{"compound": "monoclinic ordered W0.5Mo0.5SSe", "space_group": "Pm", "system": "2D slab, 2-layer", "method": "r2SCAN+D3(BJ)", "conduction band minimum below the vacuum level [eV]": 4.08}
{"compound": "orthorhombic zinc metasilicate", "space_group": "Imm2", "system": "P_O center (site 3 of 4), site fraction 1/30", "method": "r2SCAN meta-GGA", "unit cell dimension a [Å]": 2.737, "b [Å]": 11.16, "c-axis length [Å]": 5.919, "mean dopant–neighbour distance over the 4 closest atoms [Å]": 2.214, "relative variation of the volume per atom [%]": 3.814}
{"compound": "tetragonal ordered Hf0.5Zr0.5Ge0.5Si0.5O4", "space_group": "I-4", "method": "MACE-MPA-0 (machine-learned potential)", "elastic tensor component C44 [GPa]": 72.98, "frequency of the highest optical mode at Γ in the computed cell [cm⁻¹]": 795.6, "VRH Poisson's ratio": 0.317, "v_L (polycrystal) [km s⁻¹]": 7.135, "polycrystalline transverse sound velocity [km s⁻¹]": 3.696, "Debye temperature Θ_D from the average sound velocity [K]": 563.8}
{"compound": "Ga2Se3", "space_group": "R-3c", "system": "(10-11) surface, 8.0 Å film", "method": "MS2", "remark": "doubtful: it includes the strain energy of another functional's geometry", "surface energy γ [J/m2]": -0.07}
{"compound": "cubic indium", "space_group": "I-43m", "system": "Pb_In center (site 1 of 4), site fraction 1/29", "method": "DFT (PBE)", "density of states within about 0.4 eV of the Fermi energy [states/eV per atom]": 0.456}
{"compound": "monoclinic Co3PtPd2O6", "space_group": "C2/m", "method": "WC", "density of states within about 0.4 eV of the Fermi energy [states/eV per atom]": 0.241}
{"compound": "tetragonal AlCoPt", "space_group": "I4mm", "method": "MACE-MPA-0 (machine-learned potential)", "volume per atom [A^3/atom]": 13.1}
{"compound": "monoclinic ordered Sn0.375Ge0.625S0.375Se0.625", "space_group": "Pm", "system": "2D slab, 2-layer", "method": "DFT-LDA", "remark": "doubtful", "ionization potential [eV]": 4.94}
{"compound": "tetragonal germanium dioxide", "system": "(001) slab, slab thickness = 8.7 Å", "method": "r2SCAN meta-GGA", "conduction band minimum below the vacuum level [eV]": 5.97}
{"compound": "orthorhombic CuVO4", "space_group": "Imma", "system": "Cr_V center, dopant: Cr, 16.7%", "method": "rev-vdW-DF2", "remark": "doubtful", "density of states within about 0.4 eV of the Fermi energy [states/eV per atom]": 0.341}
{"compound": "AlN", "space_group": "F-43m", "system": "(110) surface, 6.2 Å film", "method": "HSE06@PBE", "calculated direct gap E_g,dir [eV]": 3.995, "expt.": "AlN (F-43m): smallest direct gap 5.93 eV (film, spectroscopic ellipsometry)"}
{"compound": "CdI2-type MgBr2", "space_group": "P-3m1", "method": "PBE+D2", "remark": "doubtful: it includes the strain energy of another functional's geometry", "formation energy per atom [eV atom⁻¹]": -1.68, "expt.": "formation enthalpy -123.9 kcal/mol (298 K)"}